First-principles data

According to PBEsol, RbGaTe₂ (rubidium gallium telluride) (P6₃/mmc, no. 194) has an elastic tensor component C44 of 12.52 GPa.
At the PET-OMAD-S (machine-learned potential) level, BaTiO3 (Amm2) (-2% biaxial strain in the (001) plane) shows a V/N of 12 A^3/atom. As measured, unstrained BaTiO3 (Amm2) has a volume of 12.85 Å³/atom (diffraction).
According to PET-OMat-S (machine-learned potential), PtPd2NiSi2 (P-4m2) (+0.75% biaxial strain in the (100) plane) has a strain energy per atom of 0.961 meV per atom and an average in-plane stress (σxx + σyy)/2 (tensile > 0) of 1.371 GPa.
According to r²SCAN+D3(BJ), NaGaSSe (R3m) has a ρ of 4.283 g/cm3, a mean nearest-neighbour distance of 2.619 Å, a cell parameter a of 3.661 Å, a unit-cell edge length c of 40.84 Å and an average distance from the Na site to its 4 nearest neighbors of 2.894 Å.
At the PBEsol level, a nanosheet of Cr₂F₃Cl₃ (uniaxially strained in-plane by +1.6%, normal to a shortest lattice vector) (remark: doubtful) shows a conduction band minimum below the vacuum level of 4.8 eV.
According to r2SCAN, TlMnF₃ (thallium manganese fluoride) (Pm3̄m, no. 221) has a magnetic moment of 0.0 μB per atom.
At the PBE+U level, Sr₂FeVO₆ (strontium iron vanadium oxide) (I4/m, no. 87) shows a V/N of 12 A^3/atom.
At the SevenNet-l3i5 (machine-learned potential) level, TiZrS3O (Amm2) shows a lowest q = 0 optical phonon frequency ν_opt (minus sign if imaginary) of -61.92 1/cm.